First-principles data

formula & symmetry & case & expt. & method & calculated energy gap [eV] \\
\hline
hexagonal RuPt (11$\bar{2}$0) & P$\bar{6}$m2, hexagonal & film thickness 6.8 Å & - & vdW-DF-cx & 0.00 \\
tetragonal PtNiAl$_{2}$ (110) & P4/mmm, tetragonal & film thickness 6.3 Å & - & DFT-PBEsol & 0.00 \\
trigonal Pt$_{4}$Tl$_{2}$P$_{3}$I$_{3}$ & P3m1, trigonal & - & - & PW91 & 0.00 \\
LiI & - & film, in (110) orientation,, thickness: approx. 11 Å & - & HSE06@PBE & 4.47 \\
PtOSe & P3m1 & - & - & LDA (VWN) & 0.00 \\
tetragonal ZrOSe (100) & P4/nmm, tetragonal & film thickness 5.5 Å & - & GLLB-SC & 1.84 \\
cubic NaAg$_{3}$Li$_{4}$S$_{4}$ & P$\bar{4}$3m, cubic & - & - & DFT-HSE06 & 2.14 \\
AuCu3-type LuGa$_{3}$ & - & - & band gap 0 eV (a metal, no gap) & DFT (LDA) & 0.00 \\